Simulation summary

CdSr2AsSb [No. 36], Si_Sb center, 1 of 6 replaced
functional: DFT-LDA
remark: doubtful: it includes the strain energy of another functional's geometry
substitutional energy: 1.81 eV

Ti6CO2 [No. 162], C_i (q = 0) center, cell size N_atoms = 27
functional: r2SCAN meta-GGA
electronic density of states near the Fermi level (within about 0.4 eV): 0.672 states/eV per atom

BaLa2Co [R-3m]
functional: PET-OMat-S (machine-learned potential)
bulk modulus K: 18 GPa

Ba$_{2}$CuZnO$_{4}$ [No. 123], substitutional B impurity at the Zn site, on 1 of 4 sublattice sites
functional: r2SCAN meta-GGA
remark: doubtful: it includes the strain energy of another functional's geometry
substitutional energy: -2.28 eV

MnRh4AuGa2 [P4/mmm], Al substituting for Ga (next to 4 Au and 8 Rh), 1 in 8
functional: DFT (PBEsol)
length of lattice vector a: 4.000 angstrom
c-axis lattice parameter: 6.908 angstrom
average distance from the impurity site to the 12 nearest atoms: 2.757 angstrom
lattice volume change on a per-atom basis: -0.079 %

Nb8B3C [C2/m]
functional: MACE-MPA-0 (machine-learned potential)
bulk modulus K: 217 GPa

trirutile VTa2O6, Hf_V center, 1 of 4 replaced
functional: mBEEF
remark: not the ground state
calculated energy of the lowest unoccupied state relative to the highest occupied state: 0.000 eV

La4SbAs2Te [No. 10], V_Te (q = 0) center, 32-atom supercell, elemental reference states
functional: r2SCAN meta-GGA
defect formation energy: 4.60 eV

Hf12TiAl3 [P4/mmm]
functional: BEEF-vdW
electronic density of states near the Fermi level (within about 0.4 eV): 1.031 states/eV per atom

CoNi [Pnma]
functional: rev-vdW-DF2
electronic density of states near the Fermi level (within about 0.2 eV): 1.042 states/eV per atom
spin polarization near EF: -71.38 %
maximum site-projected spin moment: 1.687 Bohr magnetons
measured: CoNi (alloy, Fm-3m): ordered moment = 1.8 μB (for Co, neutron diffuse scattering)

Sn3InAu4Cd4 [No. 215]
functional: PET-OMat-S (machine-learned potential)
volume per atom: 24.2 Å3/atom

TlSbO3 [No. 148], Sb_i (q = 0) center, cell size N_atoms = 30
functional: r2SCAN meta-GGA
largest displacement magnitude among host-lattice atoms: 1.984 angstrom

Zr4HfN [No. 2], (110) surface, slab thickness = 11.1 Å
functional: r2SCAN meta-GGA
electronic density of states near the Fermi level (within about 0.2 eV): 0.901 states/eV per atom

RuLaCa2O6 [No. 148], Re_Ru center, 1 of 4 replaced
functional: WC
remark: doubtful: it includes the strain energy of another functional's geometry
substitutional energy: -2.59 eV

AlY3C3 [No. 51], Cd_Al center, 1 of 4 replaced
functional: r²SCAN+SOC
electronic density of states near the Fermi level (within about 0.4 eV): 0.293 states/eV per atom

Sn3FeLa [No. 107]
functional: PET-OMat-S (machine-learned potential)
volume per atom: 24.6 Å3/atom

TeSe [No. 19], (010) surface, slab thickness = 16.4 Å
functional: HSEsol
remark: doubtful: this k-mesh is coarse for a metal
work function: 5.12 eV

Cs2SnCl2At2 [I4/mmm]
functional: HSE06 hybrid DFT
conduction-band effective mass: 0.30 m0

YHfCu4 [P4/mmm]
functional: SevenNet-l3i5 (machine-learned potential)
bulk modulus K: 109 GPa

PtCo3Ir4Sr8 [No. 160]
functional: SevenNet-l3i5 (machine-learned potential)
mixing enthalpy with respect to R3m Sr2IrPt and R3m Sr2IrCo: -6.201 meV atom⁻¹

Rh5Sc6Ge [No. 71], (001) surface, slab thickness = 6.8 Å
functional: r2SCAN meta-GGA
work function: 3.93 eV

Co2RhIr [No. 119], (100) surface, slab thickness = 3.6 Å
functional: PBEsol+DMFT
maximum dynamically screened moment of a d shell in the paramagnetic state: 1.667 Bohr magnetons
largest instantaneous d-electron local moment: 1.926 Bohr magnetons

ordered ZnSe0.75Te0.25 [No. 25], Br_Te center, 1 of 4 replaced
functional: DFT-LDA
calculated widest band gap in the vicinity of the Fermi level: 0.899 eV
calculated energy of the lowest unoccupied state relative to the highest occupied state: 0.000 eV

TaHfC2 [No. 156], Nb_Hf center (site 1 of 3), 1 of 9 replaced
functional: r2SCAN meta-GGA
electronic density of states near the Fermi level (within about 0.4 eV): 0.247 states/eV per atom